crystal	symmetry	system	measured	functional	remark	result
SrTiO3 (strontium titanium trioxide)	Pm-3m	on the lattice of SrZrO3	unstrained SrTiO3 (perovskite, cubic, Pm-3m): bulk modulus = 172.03 GPa (298 K, isothermal, from single-crystal elastic constants, ultrasonic pulse)	PET-MAD-S 1.6 (machine-learned potential)	-	bulk modulus K 79 GPa
PtS	P42/mmc	+1.5% biaxial strain in the (100) plane, other dimensions held	unstrained PtS (P42/mmc): optical gap = 0.8 eV (300 K, direct)	r²SCAN	-	calculated minimum direct band gap 0.612 eV
Cs2SnBr3I3	R3m	+2% biaxial strain in the (11-20) plane	-	PET-MAD-S 1.6 (machine-learned potential)	-	E_strain 1.593 meV per atom; ⟨σ_∥⟩ (tension positive) 0.362 GPa
CuCoGeSi	Pmc21	-	-	AM05	-	calculated E_g 0.00 eV
SiP	-	sheet, on the lattice of GeP	-	PBEsol+D3(BJ)	-	conduction band minimum below the vacuum level 4.26 eV
C (carbon)	Fd-3m	-0.5% biaxial strain in the (111) plane	unstrained C (diamond, Fd-3m): highest zone-centre phonon = 1332 cm⁻¹ (single crystal, Raman)	non-SCC DFTB (tight binding)	without LO-TO splitting	maximum zone-center phonon frequency (no LO-TO splitting) 1394 cm⁻¹
ZrHf3Se8	C2/m	+1% biaxial strain in the (100) plane	-	r²SCAN+D3(BJ)	doubtful	electron band mass 0.53 m0
Sc2FeLaO6	I-42m	-	-	r²SCAN	not the ground state	largest atomic spin magnetic moment 4.042 Bohr magnetons
AlFe2B2 MAB phase	-	-	ordered moment = 1 μB (orthorhombic AlFe2B2 type, powder, for Fe, magnetometry)	GGA-PBE	-	largest atomic spin magnetic moment 1.358 Bohr magnetons; direction-averaged Drude plasma frequency 3.697 eV; directionally averaged resistivity–mean free path product 14.89 10⁻¹⁶ Ω m²
double perovskite cesium sodium scandium chloride	-	-	-	PET-OMat-S+D3(BJ) (machine-learned potential)	-	longitudinal wave speed c_L in a polycrystal 3.623 km/s; isotropic aggregate V_S 2.088 km/s; Debye temperature Θ_D from the average sound velocity 225.1 K
ZrSiO4 (zirconium(IV) silicate)	I-4m2	-	ZrSiO4 (zircon, I41/amd): formation enthalpy = -2033.4 kJ/mol	MACE-MPA-0+D3(BJ) (machine-learned potential)	-	E_form -3.01 eV per atom
AlGa3As4	Pm	+2% biaxial strain in the (001) plane	Ga0.75Al0.25As (alloy, F-43m): band gap = 1.81 eV (film, 300 K, direct, reflectivity)	BLYP+D3	-	calculated E_g 0.45 eV
Ni2PdFe	R3m	-2% uniaxial strain along [0001]	-	WC	-	D(E) averaged from about 0.2 eV below to about 0.2 eV above E_F 1.256 states/eV per atom; mean Fermi speed 2.492 10⁵ m/s; spin polarization around the Fermi energy -72.22 %; largest atomic spin magnetic moment 2.836 Bohr magnetons
In6P5As	C222	-	-	GGA-PBE	-	maximum first-shell In–neighbour separation r_max 2.650 Å
InScN2	P4/mmm	-	-	LDA	-	calculated E_g 0.62 eV
In4PAs3	R3m	at 1 GPa	-	GGA-PBEsol	-	volume per atom 27.1 Å^3/atom
Co3Fe	Pmm2	-3% biaxial strain in the (010) plane, other dimensions held	-	optB86b-vdW	-	magnetic moment 1.72 μ_B/atom
zinc-blende ZnS	-	-	shear modulus = 31.5 GPa (sphalerite, 298 K, isotropic average), Young's modulus = 75 GPa (zincblende), C11 = 104.6 GPa (zincblende, 300 K), C12 = 64.4 GPa (zincblende), C44 = 45.1 GPa (cubic, single crystal, 302 K)	Stillinger-Weber (force field)	-	Hill shear modulus 21.82 GPa; VRH Young's modulus 59.93 GPa; elastic modulus C11 104.4 GPa; elastic modulus C12 66.09 GPa; elastic modulus C44 23.78 GPa
AlCuPt	P3m1	-	-	GGA-PBEsol	-	elastic modulus C13 124.6 GPa; elastic modulus C33 310.2 GPa; elastic modulus C44 60.77 GPa; direction-averaged Drude plasma frequency 6.994 eV; ω_p (basal plane) 6.606 eV; free-carrier plasma energy in the c direction 7.710 eV
InCu2ScO4	C2/m	+3% biaxial strain in the (010) plane, other dimensions held	-	PBE0	-	calculated E_g 2.96 eV
Zr4SSe6Te	P3m1	-1% biaxial strain in the (0001) plane	-	PBE+D3(BJ)	-	volume per atom 24.1 Å^3/atom
FeRuBi2O6	R3	-	-	SevenNet-0 (machine-learned potential)	without LO-TO splitting	maximum zone-center phonon frequency (no LO-TO splitting) 508 cm⁻¹
zinc-blende CuCl	F-43m	started as zinc blende	band gap = 3.42 eV (single crystal, direct)	PBE+D3(BJ)+U	-	calculated E_g 2.13 eV
ScBiSTe2	-	sheet, +3% biaxial strain in its plane	-	HSE	-	calculated minimum direct band gap 1.378 eV
AgAuF4	I4/mcm	+2% biaxial strain in the (001) plane	-	PBEsol+D3(BJ)	-	calculated minimum direct band gap 0.988 eV
HfV2CN2	P3m1	-	-	MACE-MPA-0 (machine-learned potential)	-	elastic modulus C44 152.8 GPa; polycrystalline Poisson's ratio ν (Hill average) 0.286; longitudinal wave speed c_L in a polycrystal 7.009 km/s; isotropic aggregate V_S 3.839 km/s; Debye temperature Θ_D from the average sound velocity 594.9 K
VO2 (vanadium(IV) oxide)	I4/m	at 15 GPa	-	LAK	-	magnetic moment 0.33 μ_B/atom
V2PbBaO6	P-6m2	-	-	r²SCAN	doubtful: it includes the strain energy of another functional's geometry	E_form -2.44 eV per atom
MnCd4Se5	R3m	at 4 GPa	-	revPBE	-	largest atomic spin magnetic moment 4.114 Bohr magnetons
AlGaIn2N4	Cm	+1.6% biaxial strain in the (001) plane	-	PET-OMat-S (machine-learned potential)	-	volume per atom 13.7 Å^3/atom
Ba2STe	R-3m	+1.5% biaxial strain in the (0001) plane	-	PBEsol+D3	-	E_strain 2.644 meV per atom; ⟨σ_∥⟩ (tension positive) 0.813 GPa
SnSi5C6	P3m1	-4.5% uniaxial strain along [0001]	-	HSEsol	-	calculated E_g 1.54 eV